1. CoO(OH) (cobalt oxyhydroxide) [R3m, #160]: derived from a Pourbaix diagram (r²SCAN+U, with tabulated energies of ions and oxides) largest thermodynamic driving force for aqueous decomposition at pH 14 over the 0.6 to 1.5 V potential window, normalized per Co atom 0.17 eV